DFT results

Task: estimate the LDA result for In2GaPAs2 (Immm).
Answer: V/N 20.5 Å³/atom

Q: What does CHGNet 0.3.0 (machine-learned potential) give for Cr3SnN (R-3m)?
A: The V/N is 12.1 Å³/atom.

Q: What does GGA-PBEsol give for zirconium nitride (P6_3/mmc) (starting prototype: NiAs)?
A: The V/N is 12.3 Å³/atom.
In the lab, ZrN (Fm-3m) shows a volume of 11.99 Å³/atom (diffraction).

Q: What does optB88-vdW give for SiSn (Pm-3m)?
A: The V/N is 22.8 Å³/atom.